Computed values

PET-OMat-S (machine-learned potential) gives CaYPt4Zn2 (space group P-6m2) a single-crystal elastic constant C44 of 35.45 GPa, a VRH Poisson's ratio of 0.307, a longitudinal wave velocity of the polycrystalline aggregate of 3.411 km s⁻¹, a transverse elastic wave velocity in the polycrystal of 1.800 km s⁻¹ and a Debye characteristic temperature from elastic data of 223.4 K.
r²SCAN+D3(BJ)-ATM gives Rb2NaAgTiSe4 (space group C222) a computed direct band gap of 1.661 eV.
As measured, MgGeO3 (Pbca) has an optical gap of 5.68 eV (polycrystal, 295 K, diffuse reflectance). HSE06 predicts that magnesium metagermanate ilmenite has a computed direct band gap of 6.077 eV.
PET-MAD-S 1.6 (machine-learned potential) predicts that HfCu3SeS3 (space group R3m) has a transverse elastic wave velocity in the polycrystal of 1.888 km s⁻¹ and a Debye characteristic temperature from elastic data of 224.6 K.
PBEsol predicts that Sc4As3Se (space group Pm-3m) has a bulk elastic modulus of 94 GPa.
MACE-MPA-0 (machine-learned potential) gives IrGe2 (space group Fm-3m) a Hill shear modulus of 25.61 GPa, a VRH-averaged elastic modulus E of 72.69 GPa, a single-crystal elastic constant C11 of 176.6 GPa, a single-crystal elastic constant C12 of 136.5 GPa, a single-crystal elastic constant C44 of 30.14 GPa and a VRH Poisson's ratio of 0.419.
DD-RSH-CAM gives LiTiNO (space group P-6m2) a computed E_gap of 2.1 eV.
PBEsol gives NbVPt8 (space group Cmmm) an electronic DOS in a window of about ±0.2 eV centered on the Fermi energy of 1.020 states/eV per atom, a Hill shear modulus of 100.1 GPa, a VRH-averaged elastic modulus E of 267.7 GPa, a VRH Poisson's ratio of 0.337, a longitudinal wave velocity of the polycrystalline aggregate of 4.637 km s⁻¹ and a transverse elastic wave velocity in the polycrystal of 2.301 km s⁻¹.
PBEsol gives AgCuAl2Te4 (space group I-4) (+3% biaxial strain in the (100) plane, other dimensions held) an E_strain of 17.27 meV atom⁻¹ and a mean biaxial stress (tension positive) of 3.046 GPa.
HSE06 predicts that LaCr2Si2C (space group P4/mmm) (-1% uniaxial strain along [001]) has a volume of 14 Å³/atom.
r²SCAN+SOC predicts that MoAg2 (space group R-3m) has an electronic DOS in a window of about ±0.2 eV centered on the Fermi energy of 0.663 states/eV per atom and a Fermi-surface average of vF of 6.234 10⁵ m/s.
PBEsol gives CuSi (space group Immm) (at 2.5 GPa) (remark: without LO-TO splitting) an ω_max(Γ) of 435 cm^-1.